Simulation summary

crystal; symmetry; system; method; result; lab value
4H-SiC; -; +3% uniaxial strain parallel to [0001]; GGA-PBE; "minimum optical phonon frequency ω_min at the Γ point (imaginary modes negative) 189.6 cm-1; average high-frequency dielectric constant 7.230; n_∞ (orientational average) 2.689; refractive index difference n_e − n_o 0.108"; "SiC (4-layer polytype, P63mc): size of the birefringence 0.0543 (doped, at 584 nm, interference fringes in a prism); unstrained SiC (4-layer polytype, P63mc): electronic permittivity 6.56 (in the basal plane, long-wavelength limit of Cauchy fit to measured indices); unstrained SiC (4H, P63mc): refractive index 2.6"
GaCu₂InO₄; P2/m, monoclinic; -; GGA-PBE; minimum optical phonon frequency ω_min at the Γ point (imaginary modes negative) 56.55 cm-1; -